r²SCAN run on cadmium zinc selenide (CdZn3Se4) in P-4m2, #115 finished: calculated widest DOS gap near the Fermi level EF = 1.538 eV, calculated HOMO-LUMO energy gap ΔEHL = 1.538 eV; vs measured: CdZn3Se4 (alloy, F-43m): band gap 2.46 eV (film, 15 K, photoluminescence)
HSE06 run on barium zirconium nitride (BaZrN2) in P4/nmm, #129, (100) surface plane, d_slab = 8.3 Å finished: ionization potential = 3.21 eV
SevenNet-0 (machine-learned potential) run on SnSiO4 in Pc, #7 finished: bulk modulus K = 20 GPa
PBEsol run on AuCuSn2 in R-3 finished: frequency of the lowest Γ-point optical mode (negative values denote imaginary frequencies) = 48.29 cm-1
B3PW91 run on barium sulfide (BaS3) in Aea2, #41, Se_{S} defect (5-fold site), 1 in every 24 substituted finished: calculated widest DOS gap near the Fermi level EF = 2.539 eV, calculated HOMO-LUMO energy gap ΔEHL = 2.539 eV; vs measured: BaS3 (P-421m): band gap 2.6 eV (film, 295 K, optical transmission)
LDA run on nickel gallium telluride (Ni3GaTe2) in P6_3/mmc, #194 finished: near-Fermi-level density of states (DOS, window half-width ≈ 0.4 eV) = 0.625 states/eV per atom
HSE06 run on BaPtGa in P213, (001) surface, 6.8 Å film finished: near-Fermi-level density of states (DOS, window half-width ≈ 0.2 eV) = 0.319 states/eV per atom
mBEEF run on potassium palladium fluoride (K2PdF4) in P4/mmm, #123, Cl_{F} defect, 1 in every 16 substituted (remark: doubtful: it includes the strain energy of another functional's geometry) finished: substitution energy = 1.57 eV
HSE06 run on mercury zinc telluride (Hg5ZnTe6) in P3m1, #156, V_{Te}^0 defect (site 6 of 6), 48-atom supercell, referenced to the pure elements (remark: doubtful: it includes the strain energy of another functional's geometry) finished: E_f = 1.58 eV
HSE06 run on Ti4GeSi (101) surface in P4/mcc, #124, d_slab = 5.8 Å (remark: doubtful: it includes the strain energy of another functional's geometry) finished: surface formation energy = 2.18 J m⁻²
r2SCAN+D3(BJ)-ATM run on orthorhombic CaSnO3 finished: calculated widest DOS gap near the Fermi level EF = 3.317 eV, calculated HOMO-LUMO energy gap ΔEHL = 3.317 eV; vs measured: optical gap 4.44 eV (perovskite)
PBEsol run on hafnium zirconium titanium nitride (HfZrTi2N4) in R-3m, #166, (11-20) surface plane, d_slab = 6.2 Å finished: near-Fermi-level density of states (DOS, window half-width ≈ 0.2 eV) = 0.511 states/eV per atom
OFR2 run on In6Ga intermetallic in C2/m, #12, Cd_{In} defect (next to 2 Ga and 10 In), 1 in every 24 substituted finished: near-Fermi-level density of states (DOS, window half-width ≈ 0.4 eV) = 0.402 states/eV per atom
PBEsol run on Ag9Cu intermetallic in C2/m, #12 finished: bulk modulus K = 123 GPa
r2SCAN+rVV10 run on cesium lead chloride (CsPb2Cl5) in Immm, #71, (100) surface plane, d_slab = 4.3 Å finished: conduction band minimum below the vacuum level = 2.39 eV
r²SCAN run on HfPd4In3 intermetallic in I4/mmm, #139, (100) surface plane, d_slab = 6.9 Å finished: average distance from each atom to its closest neighbor = 2.760 Å, slab thickness between the outermost nuclei = 5.068 Å, shortest nearest-neighbor distance = 2.685 Å